Simulation summary

Calculations on orthorhombic HfWTi2O8 (space group Imm2) with r²SCAN yield a volume per atom of 11 Å³ per atom. Calculations on cubic Li2AuAs (space group Fm-3m) with PW91 yield a D(E) averaged from about 0.2 eV below to about 0.2 eV above EF of 0.323 states/eV per atom and a ⟨vF⟩ of 8.481 10⁵ m/s. Calculations on monoclinic Ir2PtNiSi4 (space group Pm) (+1.2% uniaxial strain along [100]) with LAK yield a calculated VBM–CBM gap of 0.0 eV. Calculations on hexagonal WMo2N3 (space group P-6m2) with GGA-PBEsol yield a volume per atom of 10 Å³ per atom. Calculations on tetragonal ordered In0.75Ga0.25Te (space group I422) with GGA-PBEsol yield a formation enthalpy of -0.2 eV per atom. Calculations on Pb2SnTiO6 (space group Pmm2) (-1.6% biaxial strain in the (001) plane) with DFT-LDA yield a me* of 0.75 m_e. In the lab, KF (Fm-3m) shows a volume of 19.11 Å³/atom (diffraction). Calculations on rocksalt KF with GGA-PBEsol yield a volume per atom of 19 Å³ per atom. Calculations on tetragonal Ta3W2Pt5 (space group P4/mmm) with MACE-MPA-0 (machine-learned potential) yield a lowest zone-center optical phonon frequency (negative if imaginary) of 43.00 cm-1.